Calculated properties

Task: estimate the vdW-DF result for KCo2In9 in #191 (at 1 GPa).
Answer: computed bandgap energy 0.0 eV

Task: estimate the HSE06@PBE result for SrMgS2 in R-3m.
Answer: computed bandgap energy 3.7 eV

Q: What does DFT-PBE give for GeSi2O6 in #5 (+2.4% uniaxial strain along [100], other dimensions held)?
A: The computed bandgap energy is 4.5 eV.

Q: What does DFT-r2SCAN give for Si4C3Ge in #8 (+3.6% shear strain between [100] and [010])?
A: The computed bandgap energy is 0.0 eV.

Task: estimate the DFT-PBEsol result for MgGaAlSe4 in #82 (at 1 GPa).
Answer: computed bandgap energy 2.3 eV

Task: estimate the GW (G0W0@PBE) result for rutile GeO2 in P42/mnm (+1% biaxial strain in the (001) plane, other dimensions held).
Answer: computed bandgap energy 3.4 eV
Experiment gives unstrained GeO2 (rutile, P42/mnm) a band gap of 4.68 eV (10 K, optical absorption).

Q: What does DFT-HSE06 give for a 2D form of tungsten disulfide (+0.5% uniaxial strain along a shortest lattice vector)?
A: The computed bandgap energy is 2.3 eV.

Q: What does r2SCANh give for Cd5S2Se2Te in I-4m2 (+0.75% biaxial strain in the (100) plane)?
A: The computed bandgap energy is 1.4 eV.